Computed values

Experiment gives HfSrO3 (orthorhombic perovskite, Pnma) a static permittivity of 26.2 (300 K, parallel-plate capacitance). HfSrO3 (Cmcm, no. 63) was studied in r2SCAN meta-GGA, where its static relative permittivity equals 23.

Within HSE06 hybrid DFT, Sc4N3 (Pm-3m, no. 221) is found to have a ΔE_f of -1.7 eV/atom.

MgCdZn2Se4 (P-42m) was studied in r2SCAN meta-GGA, where its CBM effective mass equals 0.14 m_e.

Within r²SCAN+D3(BJ), VSe2 (R3m, no. 160) is found to have a lowest zone-centre optic mode frequency (negative when imaginary) of 129.6 cm^-1.

Within HSE06 hybrid DFT, ordered Ba0.75Sr0.25C2 (C2, no. 5) (under +1.8% shear between [100] and [010]) (remark: without LO-TO splitting) is found to have a highest phonon wavenumber at q = 0 (without LO–TO splitting) of 1939 cm^-1.

Within r2SCAN meta-GGA, InZn3AgSe5 (P1, no. 1) (remark: without LO-TO splitting) is found to have a highest phonon wavenumber at q = 0 (without LO–TO splitting) of 232 cm^-1.

Within OFR2, In2ZnLaCd (I-4m2, no. 119) is found to have a ΔE_f of -0.4 eV/atom.

Within r2SCAN meta-GGA, Al4Ni3Fe (P4/mmm, no. 123) (-1.2% isotropic strain within the (100) plane) (remark: without LO-TO splitting) is found to have a highest phonon wavenumber at q = 0 (without LO–TO splitting) of 400 cm^-1.

Within MN12-SX, Si7C (Amm2, no. 38) (-3% isotropic strain within the (010) plane) is found to have a calculated band gap E_g of 0.0 eV.

Within DFT (PBEsol), ZnBeGe2As4 (I-4, no. 82) is found to have a second-order elastic constant C13 of 49.77 GPa, a second-order elastic constant C33 of 117.2 GPa, a second-order elastic constant C44 of 58.30 GPa, an isotropic Poisson ratio (VRH) of 0.235, a speed of sound (longitudinal, polycrystalline) of 5.089 km s⁻¹ and a polycrystalline transverse sound velocity of 2.994 km s⁻¹.

SnCdK2Cl6 (R-3, no. 148) was studied in HSE06 hybrid DFT, where its ΔE_f equals -1.5 eV/atom.

FrRb3Br4 (Cmmm) was studied in PET-MAD-S 1.6 (machine-learned potential), where its ΔE_f equals -2.1 eV/atom.

Ti3RuZnCd (I4/mmm) was studied in HSE06 hybrid DFT, where its B_0 equals 140 GPa.

Al2SrS4 (I422, no. 97) was studied in r2SCAN meta-GGA (remark: without LO-TO splitting), where its highest phonon wavenumber at q = 0 (without LO–TO splitting) equals 518 cm^-1.

Mg2Hg3Te5 (I-4m2) was studied in r2SCAN meta-GGA (remark: without LO-TO splitting), where its highest phonon wavenumber at q = 0 (without LO–TO splitting) equals 272 cm^-1.

Within PBEsol+DMFT, RuMg3 (P63/mmc, no. 194) is found to have a maximum dynamically screened moment of a d shell in the paramagnetic state of 0.140 Bohr magnetons, a largest instantaneous d-shell magnetic moment of 1.273 Bohr magnetons and a quasiparticle mass renormalisation of 1.186.

PtRbO6Cl (P312, no. 149) was studied in r2SCAN meta-GGA, where its static relative permittivity equals 8.

Within TPSS, SnAg2MgS4 (I-42m, no. 121) is found to have a hole effective mass (harmonic mean over directions) of 0.409 m_e.

Within HSE06 hybrid DFT, Mg5CaSe6 (C2/m, no. 12) ((100)-plane biaxial strain: +1%, cell clamped out of plane) is found to have a calculated band gap E_g of 2.9 eV.

Within DFT (PBEsol), D03 GaFe3 (remark: without LO-TO splitting) is found to have a highest phonon wavenumber at q = 0 (without LO–TO splitting) of 286 cm^-1.

Within GW (G₀W₀@r²SCAN), Zn2As2O7 (C2/m, no. 12) (in the Mn2As2O7 lattice) is found to have a calculated band gap E_g of 4.4 eV.

Within r2SCAN meta-GGA, BaGeF6 (Fm-3m) (remark: without LO-TO splitting) is found to have a highest phonon wavenumber at q = 0 (without LO–TO splitting) of 647 cm^-1.

Within SCAN+rVV10, ordered Sc0.4In0.2Al0.4N (C2/m, no. 12) is found to have a cell volume per atom of 10 Å^3/atom.

Within BEEF-vdW, In2NP (P3m1) (at 1.5 GPa) is found to have a cell volume per atom of 21 Å^3/atom.

Within DFT-LDA, Cd2ZnC3N6 (C2/m, no. 12) (+2% isotropic strain within the (010) plane) is found to have a calculated band gap E_g of 1.9 eV.

AuBa2P (Fm-3m, no. 225) was studied in DFT (PBEsol), where its B_0 equals 44 GPa.

Cu2Al3 (P-3m1) was studied in DFT (PBEsol), where its average DOS within approximately ±0.2 eV of the Fermi level equals 0.248 states/eV per atom.

Within r2SCAN meta-GGA, ordered Mg0.5Zn0.5O (R-3m, no. 166) is found to have a ΔE relative to P-6m2 of -9.52 meV/atom.

Within HSE06 hybrid DFT, YIn3Sb2Se6 (Cm, no. 8) is found to have a calculated lowest direct bandgap of 1.413 eV.

Fe2Sb2O7 (C2/m, no. 12) was studied in mTASK (remark: not the ground state), where its average DOS within approximately ±0.4 eV of the Fermi level equals 0.244 states/eV per atom, its spin polarisation in the vicinity of the Fermi level equals -77.63 % and its max. atomic spin moment m_s equals 3.968 Bohr magnetons.

Measurements on Ag2GeS3 (Cmc21) find a volume of 22.06 Å³/atom (diffraction). Ag2GeS3 (Cmc21) was studied in vdW-DF2, where its cell volume per atom equals 25 Å^3/atom.

Within DFT (PBEsol), AuCs5I4 (I4/mmm, no. 139) is found to have a lowest zone-centre optic mode frequency (negative when imaginary) of 10.93 cm^-1, a mean electronic dielectric constant ε_∞ of 3.026, a polarization-averaged long-wavelength refractive index of 1.740 and a birefringence n_∥ − n_⊥ relative to the optic axis of -0.001.